Calculated properties

compound  space group  system  expt.  functional  result
alpha-lithium boron nitride  -  -  a = 4.644, c = 5.259 Å (diffraction)  DFT-r2SCAN  lattice constant a 4.626 Å; c 5.147 Å
Mg2Zn3S5  #160  In replacing Mg (In(Mg)) (site 2 of 2), sublattice concentration 1/8  -  DFT-r2SCAN  lattice constant a 3.891 Å; c 48.24 Å; average bond length at the dopant site (4 nearest neighbors) 2.608 Å; atomic volume change ΔΩ/Ω0 1.399 %